{"formula": "corundum-type In2O3", "sg": "R-3c", "case": "(0001) surface, 7.4 Å film", "xc": "PBE", "mean distance to the nearest neighbour [Å]": 2.090, "distance between the film's outermost nuclei [Å]": 4.972, "shortest distance between two atoms [Å]": 2.011}
{"formula": "tetragonal Rb₂ClI (110)", "sg": "P4/mmm", "case": "t_film = 11.7 Å", "xc": "PET-OMat-S+D3(BJ) (machine-learned potential)", "surface energy [J/m2]": 0.22}
{"formula": "orthorhombic Ga₃AlN₂P₂", "sg": "Cmm2", "xc": "PBEsol", "lattice constant a [Å]": 7.013, "lattice constant b [Å]": 7.036, "lattice constant c [Å]": 4.936}
{"formula": "matlockite (PbFCl)", "sg": "P4/nmm", "lab value": "band gap = 5.2 eV (single crystal, reflection spectroscopy)", "xc": "HSE06@PBE", "calculated widest gap near the Fermi level [eV]": 4.508, "calculated gap between filled and empty levels [eV]": 4.508}
{"formula": "C15 ZrMo₂", "case": "neutral Zr vacancy, periodic cell with 24 atoms", "xc": "r2SCAN", "mean outward shift of the defect site's first shell of neighbours [Å]": -0.011, "largest shift of a host atom [Å]": 0.018}
{"formula": "orthorhombic PdPtSiGe", "sg": "Pmc2₁", "xc": "PBE", "remark": "doubtful: it includes the strain energy of another functional's geometry", "energy of mixing from PdPtGe2 and PdPtSi2 in the Pmc21 structure [meV/atom]": 6.930}
{"formula": "rhombohedral BiI₃", "case": "2D form, 1 ML", "xc": "PBEsol+D3(BJ)", "electron affinity [eV]": 3.71}
{"formula": "orthorhombic AgCuAs₂S₂", "sg": "Pmn2₁", "case": "neutral Cu-on-Ag antisite defect, periodic cell with 24 atoms", "xc": "PBE+D3", "density of states within about 0.4 eV of the Fermi level [states/eV per atom]": 0.099}
{"formula": "BaTe", "case": "slab cut parallel to the (110) plane, thickness ≈ 10 Å, Sr substituted for the outermost Ba", "xc": "PBE", "calculated band gap [eV]": 1.66}
{"formula": "zincblende InSb", "lab value": "bulk modulus = 48.31 GPa", "xc": "PBE", "bulk modulus [GPa]": 37}
{"formula": "monoclinic Si₅C₃Ge₂", "sg": "C2", "case": "neutral C vacancy (site 1 of 2), 30-atom cell, chemical potentials of the pure elements", "xc": "PBEsol", "formation energy [eV]": 2.15}
{"formula": "hexagonal NbWSe₄", "sg": "P6̄m2", "case": "vanadium-on-W substitution, 1-in-4 replacement", "xc": "r2SCAN+rVV10", "remark": "doubtful: the cells may differ in a second way, such as a distortion that only some of them made, so their differences needn't come from the stated change", "substitution energy [eV]": -0.39}
{"formula": "RuAl", "case": "(110) film, about 11 Å thick", "xc": "PBEsol", "density of states within about 0.2 eV of the Fermi level [states/eV per atom]": 0.994}
{"formula": "trigonal Ga₂AlP₂Sb", "sg": "P3m1", "xc": "HSE06", "calculated smallest direct gap [eV]": 0.478}
{"formula": "monoclinic Al₂Se₃", "sg": "Cc", "case": "neutral Se vacancy (site 2 of 3), in the aluminum-rich limit, using a cell of 30 atoms", "xc": "PBE+D3(BJ)", "remark": "doubtful: it includes the strain energy of another functional's geometry", "formation energy [eV]": 2.12}
{"formula": "In2AlGaO6", "sg": "R3", "xc": "SevenNet-0 (machine-learned potential)", "volume [Å³/atom]": 11.1}
{"formula": "WS2", "sg": "P63/mmc", "case": "sheet, 1 layer", "lab value": "WS2 (R3m): electron affinity = 3.62 eV (film, 1 layer, inverse photoemission with UPS)", "xc": "HSE06", "electron affinity [eV]": 3.63}
{"formula": "orthorhombic PtNiAl₂", "sg": "Pmn2₁", "xc": "LDA (VWN)", "density of states within about 0.2 eV of the Fermi level [states/eV per atom]": 0.355}
{"formula": "orthorhombic HfZr₂CN₂ (010)", "sg": "Imm2", "case": "t_film = 9.2 Å", "xc": "LDA", "density of states within about 0.2 eV of the Fermi level [states/eV per atom]": 0.207}
{"formula": "orthorhombic SnO", "sg": "Pmn2₁", "case": "2D form, N = 4 layers", "lab value": "SnO (P4/nmm): electron affinity = 3.8 eV (printed film about 4 nm thick, UPS)", "xc": "r2SCAN+D3(BJ)", "electron affinity [eV]": 3.34}
{"formula": "trigonal PdCo₂ (101̄0)", "sg": "P3̄m1", "case": "t_film = 6.8 Å", "xc": "PBE", "magnetic moment [μB/atom]": 1.31}
{"formula": "CaGa2", "case": "(10-10) film, about 8 Å thick, with In for the outermost Ga", "xc": "LDA", "remark": "doubtful", "density of states within about 0.2 eV of the Fermi level [states/eV per atom]": 0.546}
{"formula": "Ta3WO8", "sg": "C2/m", "xc": "rSCAN", "calculated band gap [eV]": 0.00}
{"formula": "orthorhombic W₂GeSi₃ (010)", "sg": "Cmmm", "case": "t_film = 11.9 Å", "xc": "PBEsol", "density of states within about 0.2 eV of the Fermi level [states/eV per atom]": 0.472}